First-principles data

DFT (LDA) predicts that B2 MnPd (space group Pm-3m) (remark: not the ground state) has a mean atomic volume of 13.9 Å³ per atom. In the lab, it shows a volume of 15.63 Å³/atom (diffraction). LAK predicts that BaCo2C2 (space group I4/mmm) (remark: doubtful: it includes the strain energy of another functional's geometry) has an E_form of 0.20 eV/atom. DFT-HSE06 predicts that Cr2Co (space group Fd-3m) (-1.5% (111) biaxial strain) has a calculated band gap Eg of 0.00 eV. WC predicts that HfTiRuN3 (space group I4mm) (remark: doubtful: it includes the strain energy of another functional's geometry) has an E_form of -1.11 eV/atom. DFT-r2SCAN predicts that SnSi2 (space group P3m1) (+2.4% (0001) biaxial strain) has a unit-cell edge length a of 4.214 Å, a c-axis lattice parameter of 10.01 Å, a mass per unit volume of 3.772 g/cm^3, an average nearest-neighbor distance of 2.499 Å, a d_min(Sn–first shell) of 2.589 Å and a longest Sn–neighbour distance in the first coordination sphere of 2.613 Å. DFT-r2SCAN gives B4Al2PSb5 (space group P3m1) a minimum optical phonon frequency ω_min at the Γ point (imaginary modes negative) of 40.53 cm⁻¹. r²SCAN+D3(BJ) gives Hf2TiS6 (space group P-3m1) (-1% (0001) biaxial strain) a mean atomic volume of 21.0 Å³ per atom. rVV10 predicts that Cu2Bi2O2SSe (space group P4mm) has a bulk modulus K of 77 GPa. DFT-PBEsol gives BaZnInSn (space group R3m) an orientation-averaged ρλ product of 22.12 10⁻¹⁶ Ω m², an in-plane ρ0 × λ (⊥ c) of 20.98 10⁻¹⁶ Ω m², a ρ0λ along c of 24.83 10⁻¹⁶ Ω m², a Poisson's ratio (Voigt–Reuss–Hill average) of 0.318, a longitudinal wave velocity of the polycrystalline aggregate of 3.098 km/s and a transverse elastic wave velocity in the polycrystal of 1.600 km/s. DFT-r2SCAN predicts that BaCu4As2 (space group Cmmm) has a mean atomic volume of 18.5 Å³ per atom. In the lab, BaCu4As2 (R-3m) shows a volume of 18.09 Å³/atom (diffraction). DFT-PBEsol gives PdRh2 (space group P-3m1) a calculated band gap Eg of 0.00 eV. MACE-MPA-0 (machine-learned potential) gives CsRb2Na3Bi2 (space group R-3m) (remark: without LO-TO splitting) a maximum zone-center phonon frequency (no LO-TO splitting) of 235 cm⁻¹.